Pb$_3$ZnSe$_4$ (P3m1, no. 156) by hybrid DFT (HSE06) => calculated smallest direct gap 1.791 eV
ordered Hf$_{0.5}$Ti$_{0.5}$Si (P2$_1$/m, no. 11) by DFT (LDA) => lattice constant a 5.067 Å, lattice constant b 3.660 Å, lattice constant c 6.631 Å, density 7.631 g/cm³, mean distance to the nearest neighbour 2.501 Å, β of the conventional cell 91.04 °
titanium disulphide (Pa-3, no. 205) by PBE+D3(BJ) => bulk modulus 112 GPa [measured: TiS2 (P-3m1): bulk modulus 45.9 GPa (by x-ray diffraction under pressure)]
ordered MgS$_{0.5}$Se$_{0.5}$ (P3m1, no. 156), at p = 1 GPa by DFT-PBE => lattice constant a 4.125 Å, lattice constant c 6.632 Å, density 2.713 g/cm³, mean distance to the nearest neighbour 2.483 Å, shortest distance from Se to its first shell of neighbours 2.544 Å, longest distance from Se to its first shell of neighbours 2.585 Å
Pb2TiSnO6 (Pmm2), +3.38% shear strain between [100] and [001] by DFT (LDA) (remark: doubtful) => mean electron effective mass 0.67 electron masses
iron dichloride (P4$_2$/mnm, no. 136), -2.4% biaxial strain parallel to (001) by DFT-PBE (remark: not the ground state; doubtful) => density of states within about 0.2 eV of the Fermi level 1.216 states/eV per atom, energy relative to the unstrained cell 4.233 meV/atom
TiMoRu$_6$ (P-6m2, no. 187), +1.6% biaxial strain parallel to (11-20) by DFT-PBE => density of states within about 0.2 eV of the Fermi level 1.312 states/eV per atom, energy relative to the unstrained cell 9.338 meV/atom, mean in-plane stress, positive in tension 6.625 GPa
ScFeGe (P-62m, no. 189), -1% biaxial strain parallel to (10-10) by DFT-PBE => calculated band gap 0.0 eV
In$_2$GaAlO$_6$ (P-6m2, no. 187), [0001] axis strained uniaxially by +1.6% by MACE-MPA-0+D3(BJ) (machine-learned potential) => energy relative to the unstrained cell 1.932 meV/atom, uniaxial stress, positive in tension 3.396 GPa
InGa4AlN6 (Cm), -2% biaxial strain in the (010) plane by HSE06@PBE => calculated smallest direct gap 2.996 eV
CoAuSi$_4$ (R-3m, no. 166), -0.8% biaxial strain parallel to (10-10) by PET-OMAD-S (machine-learned potential) => volume 15 Å³ per atom
AgVS$_2$O$_8$ (C2/m, no. 12) by PBE+U => lattice constant a 8.410 Å, lattice constant b 5.243 Å, lattice constant c 7.749 Å, β of the conventional cell 95.70 °
Pb$_2$TiRuO$_6$ (P4/mmm, no. 123) by RPBE (remark: doubtful: it includes the strain energy of another functional's geometry) => formation energy -1.4 eV per atom
ZrTiNb4N6 (C2), at 9 GPa by DFT (r2SCAN) => longest distance from Ti to its first shell of neighbours 2.138 Å, change in volume -2.825 %
wurtzite indium monoantimonide (P6$_3$mc, no. 186), +3.6% uniaxial deformation along [11-20], cell otherwise fixed by PET-OMat-S (machine-learned potential) => energy relative to the unstrained cell 8.810 meV/atom, uniaxial stress, positive in tension 2.050 GPa
In$_2$AlNP$_2$ (P3m1, no. 156) by DFT-PBE => shear modulus (Hill average) 37.39 GPa, Young's modulus (Hill average) 96.76 GPa, elastic constant C11 132.8 GPa, elastic constant C12 52.13 GPa, elastic constant C13 44.76 GPa, elastic constant C33 156.5 GPa